First-principles data

Crystal; Symmetry; System; lab value; Functional; Result
rutile CrO2; P42/mnm; -; -; r²SCAN; spin contribution to the Cr magnetic moment 1.84 μB
barium manganese arsenide; I4/mmm, No. 139; -; a = 4.168, c = 13.468 Å (tetragonal ThCr2Si2-type, 300 K, neutron powder diffraction); LAK; "a 4.232 Å; cell length c 13.769 Å"
NaCeP₂Se₆; P2₁/c, No. 14; -; volume = 25.52 Å³/atom (293 K, diffraction); MS2; V/N 25.8 Å^3/atom
LBO (lithium triborate); Pna2₁, No. 33; -; -; r²SCAN; cohesion energy 6.40 eV atom⁻¹
Pb; Fm-3m; -; a = 4.95 Å (fcc (A1), 293 K, 99.99% purity, X-ray diffraction); r²SCANh; a 4.978 Å
tremolite Ca₂Mg₅Si₈O₂₂(OH)₂; -; -; -; revPBE+D3; electronic dielectric constant 2.76
Cs2In2(Te4O10)(TeO3)2; P-1; -; -; vdW-DF3-opt2; ΔHf -1.40 eV atom⁻¹
elpasolite cesium silver indium chloride; -; on the r2SCAN+rVV10 structure; -; PBE0; theoretical band gap 3.07 eV